Calculated properties

C17H14Cu2I2NP [P-1] by r2SCAN+rVV10 → V/N 12.1 Å³/atom
C6H4B2O4 [Pbca] by r2SCAN+rVV10 → V/N 9.9 Å³/atom; vs expt.: volume = 10.49 Å³/atom (150 K, diffraction)